First-principles data

Crystal & Symmetry & Case & Functional & Calculated E$_{g}$ [eV] & observed \\
\hline
Hf$_{2}$BaSrO$_{6}$ & P4/mmm & biaxial ε$_{∥}$ = -0.8%, (110) plane & PBE0@PBE & 6.07 & - \\
Mo$_{4}$S$_{7}$Se & P3m1 & biaxial ε$_{∥}$ = -1.5%, (0001) plane & optB88-vdW & 0.65 & - \\
Si$_{3}$C$_{2}$Ge & Imm2 & - & PBE+D3 & 0.00 & - \\
WC-type NbN & P-6m2 & - & PW91 & 0.00 & NbN (Fm-3m): band gap = 0 eV (a metal, no gap) \\
wurtzite zinc monoxide & P6$_{3}$mc & - & GW (G₀W₀@PBE) & 1.97 & band gap = 3.3 eV (adamantine, 300 K) \\
In$_{4}$Cu & Ccce & - & MS2 & 0.00 & - \\
FeSi-type ruthenium monosilicide & - & - & HSE06 & 0.76 & band gap = 0.26 eV (electrical transport) \\
TaNaSeS & P$\bar{6}$m2 & - & HSE06@PBE & 0.94 & - \\
PtSe & - & sheet, on the lattice of PtTe & r2SCAN+rVV10 & 0.00 & - \\
tetragonal AuPZr₂O₆ & P4/mmm & - & PBEsol & 0.00 & - \\
Ti3Mo3Al4 & Amm2 & +1.12% shear strain between [001] and [100] & optB88-vdW & 0.00 & - \\
Nb2S3Se & P3m1 & - & PBE+D3(BJ) & 0.00 & - \\
CuNa$_{2}$LiS$_{2}$ & P$\bar{6}$m2 & - & HSEsol & 1.83 & - \\
Ge$_{4}$P$_{2}$BrCl & - & two-dimensional structure, in-plane uniaxial ε = +3%, ⊥ shortest lattice translation & PBEsol & 1.14 & - \\
AuSe$_{2}$NbO$_{7}$ & Cmcm & fixed AgSe$_{2}$NbO$_{7}$ cell & B3LYP & 2.23 & - \\
ZnCd$_{2}$MgTe$_{4}$ & Pm & external pressure of 3 GPa & r2SCAN & 1.68 & - \\
Sn$_{3}$GeO$_{4}$ & C2/m & external pressure of 4.5 GPa & rev-vdW-DF2 & 1.39 & - \\
Ga4TeSe2S & P3m1 & on the lattice of Al4TeSe2S & PBE0@PBE & 1.65 & - \\
cristobalite-type aluminum orthophosphate & I$\bar{4}$ & - & HSE06@PBE & 7.46 & AlPO4 (phase not stated): optical gap = 8.1 eV \\
YSc2InN4 & I-4m2 & +1.5% biaxial strain in the (001) plane, other dimensions held & HSEsol & 1.80 & - \\
tetragonal BaTiO3 & P4mm & on the lattice of PbTiO3 & rev-vdW-DF2 & 1.82 & unstrained BaTiO3 (perovskite, P4mm): band gap = 3.3 eV (approximate) \\
MoS2 & - & sheet, +1% uniaxial strain along a shortest lattice vector & LDA & 1.49 & - \\
cubic perovskite lanthanum scandium oxide & - & - & HSE06 & 4.18 & LaScO3 (Pnma): band gap = 6.0 eV (onset of optical conductivity) \\
silver sesquioxide & Fdd2 & -1.5% [001] uniaxial strain & PBE & 0.48 & - \\